First-principles data

compound  space group  case  theory  calculated electronic band gap [eV]  expt.
ordered Zr<sub>0.5</sub>Ti<sub>0.5</sub>O<sub>2</sub>  Pmmm  -  HSEsol  3.3  Zr0.5Ti0.5O2 (alloy, Pbcn): band gap = 3.65 eV (diffuse reflectance at room temperature)
Sr-Pd-Sn compound SrPdSn<sub>2</sub>  Cmcm  -  r2SCAN  0.0  -
ilmenite-type ZnSnO3  R-3  +2.25% shear strain between [11-20] and [0001]  HSE06  3.3  unstrained ZnSnO3 (R-3): band gap = 3.7 eV (powder, optical absorption)
MgPb2Zn3Te6  P3m1  -  HSE12s  1.3  -
ScSb<sub>3</sub>Se<sub>6</sub>  R3m  R3m order with 17% unlike pairs  rev-vdW-DF2  0.3  -
calcium magnesium germanide CaMgGe  P-62m  +2.4% uniaxial strain along [0001]  PBEsol  0.0  -
aluminum selenide Al<sub>2</sub>Se<sub>3</sub>  Pna2<sub>1</sub>  -0.8% uniaxial strain along [100]  GW (G0W0 from r²SCAN)  2.1  unstrained Al2Se3 (defect wurtzite, P63mc): band gap = 3.1 eV (300 K)
C<sub>12</sub>H<sub>18</sub>Cd<sub>2</sub>Cl<sub>4</sub>N<sub>6</sub>Te<sub>2</sub>  P-1  -  HSE06+D3  2.8  -